Computed values

formula	space group	theory	volume [Å3/atom]	expt.
CaSc₂O₄	Pnma	HSE06 hybrid DFT	12	volume 12.20 Å³/atom (diffraction)
SrGeF₄	P4/nmm	r2SCAN meta-GGA	15	-
Hg₃Ge₃Si₅O₁₇	P1	r2SCAN meta-GGA	17	-
In₃SbTe₂	P-3m1	r2SCAN meta-GGA	29	-
Li₂Rh₂PdZn	P4/mmm	r2SCAN meta-GGA	13	-
Sr₂IrN₃	Immm	rev-vdW-DF2	16	-
Cr₄AlB₄	Immm	r2SCAN meta-GGA	9	-
KAs4O6I	P6/mmm	r2SCAN+rVV10	18	volume 18.35 Å³/atom (diffraction)
alpha-TeO₂	P4₁2₁2	r2SCAN+D4	15	volume 14.66 Å³/atom (diffraction)
BeCH₄Br₂	Pbcm	r2SCAN+D3	16	-
CsAgSnF₆	P312	r2SCAN meta-GGA	22	-
Na₂La₂Sb₂O	I4/mmm	r2SCAN meta-GGA	30	-
K₂CeF₆	P-62m	r2SCAN meta-GGA	15	-
YbNiN	P42/mmc	r2SCAN meta-GGA	14	-
KLi₃TiSe₄	R3m	r2SCAN+rVV10	27	-
Mg2Cd	Pnma	r2SCAN meta-GGA	21	-
Eu₃MgSi₂O₈	P-3	r2SCAN meta-GGA	13	-
BiSnSe	P-3m1	r2SCAN+rVV10	31	-
ThAu₂P₂	I4₁/amd	r2SCAN meta-GGA	22	-
BaGa	Pm-3m	r2SCAN meta-GGA	35	-
MoMn2B4	Immm	r2SCAN meta-GGA	9	-
La₂Ni₂I	P-6m2	r2SCAN+rVV10	26	-
ThZnSi	P63/mmc	r2SCAN meta-GGA	21	-
AuAlGeSe₄	Pc	r2SCAN meta-GGA	26	-